Simulation summary

Compound, Space group, experimental value, Method, Result
Sb2S3, "P21/m, No. 11", Sb2S3 (Pnma): volume 24.16 Å³/atom (diffraction), r²SCAN, volume per atom 26.3 Å³/atom
Th3V2N6, I4/mmm, -, r²SCAN, ρ_calc 10.00 g/cm^3; cohesive energy E_c 6.73 eV/atom; density of states at the Fermi level 0.313 per eV per atom